MoPt2Si3 (Pmc21); r2SCAN; G: 104 GPa; Young's modulus: 267 GPa
HfZr2N4 (I-42d); r2SCAN; G: 113 GPa; Young's modulus: 285 GPa
Al1 Na1 O8 Ti3 (Cm, no. 8); r2SCAN; G: 87 GPa; Young's modulus: 227 GPa
Ir3 Lu2 Si5 (Ibam, no. 72); r2SCAN; G: 65 GPa; Young's modulus: 174 GPa
NbPtTe5 (Cmcm); r2SCAN+rVV10; G: 19 GPa; Young's modulus: 48 GPa
Cu2Si (Fm-3m); r2SCAN; G: 39 GPa; Young's modulus: 106 GPa
Mo₂C (molybdenum hemicarbide) (P3̄1m, no. 162); r2SCAN; G: 155 GPa; Young's modulus: 399 GPa [measured: Mo2C (Pbcn): shear modulus 139 GPa (ultrasonic pulse-echo); Mo2C (phase not stated): Young's modulus 530 GPa]
Mn2CoB2 (Cmmm); r2SCAN+rVV10; G: 166 GPa; Young's modulus: 400 GPa
SrMn2(PO4)2 (P-1); r2SCAN+U; G: 30 GPa; Young's modulus: 80 GPa
As7 In8 N1 (F4̄3m, no. 216); r2SCAN; G: 28 GPa; Young's modulus: 72 GPa
Cs1 Se2 Y1 (R3̄m, no. 166); r2SCAN; G: 23 GPa; Young's modulus: 58 GPa
Al5 Co2 Th1 (Immm, no. 71); r2SCAN; G: 64 GPa; Young's modulus: 162 GPa
barylite-1O (BaBe₂Si₂O₇); r2SCAN; G: 70 GPa; Young's modulus: 168 GPa
Co1 Cr2 Se4 (C2/m, no. 12); r2SCAN; G: 42 GPa; Young's modulus: 103 GPa
CuAlGeSe4 (I-4); r2SCAN+rVV10; G: 29 GPa; Young's modulus: 73 GPa
Sc3ZnO (Pm-3m); r2SCAN+rVV10; G: 86 GPa; Young's modulus: 204 GPa
Mg2 Rh3 Sb1 (P3̄m1, no. 164); r2SCAN; G: 75 GPa; Young's modulus: 194 GPa
Al2Sn2O7 (C2/c); r2SCAN; G: 50 GPa; Young's modulus: 131 GPa
Pd3 Sc1 Zn2 (Cmmm, no. 65); r2SCAN; G: 50 GPa; Young's modulus: 133 GPa
Ba1 Hf7 O16 Ru1 (P1, no. 1); r2SCAN; G: 81 GPa; Young's modulus: 212 GPa
Ca2LaGa4 (Immm); r2SCAN; G: 37 GPa; Young's modulus: 89 GPa
YMg6Zr (P4/mmm); r2SCAN+rVV10; G: 29 GPa; Young's modulus: 72 GPa
La2 O4 Se1 Si1 (Pbcm, no. 57); r2SCAN; G: 50 GPa; Young's modulus: 128 GPa
Pb1 Pd7 Sb16 Sm8 (I4̄m2, no. 119); r2SCAN; G: 30 GPa; Young's modulus: 80 GPa
Ge1 O8 Ti1 Zr2 (P2, no. 3); r2SCAN; G: 80 GPa; Young's modulus: 213 GPa
Ga2 Sb1 Sc5 (Cmcm, no. 63); r2SCAN; G: 59 GPa; Young's modulus: 141 GPa
Mo5C2 (C2/c); r2SCAN; G: 126 GPa; Young's modulus: 332 GPa
Cu1 Sb3 Ti2 (P4̄m2, no. 115); r2SCAN+rVV10; G: 56 GPa; Young's modulus: 143 GPa
Er1 O18 Si2 Ti4 Y3 (P2₁, no. 4); r2SCAN; G: 76 GPa; Young's modulus: 196 GPa
As1 Ni16 O48 Sn15 (R3, no. 146); r2SCAN+U; G: 81 GPa; Young's modulus: 212 GPa
Co1 Ni2 Ti1 (Amm2, no. 38); r2SCAN; G: 99 GPa; Young's modulus: 255 GPa
Cs1 Sb2 Se4 (P1̄, no. 2); r2SCAN+rVV10; G: 12 GPa; Young's modulus: 31 GPa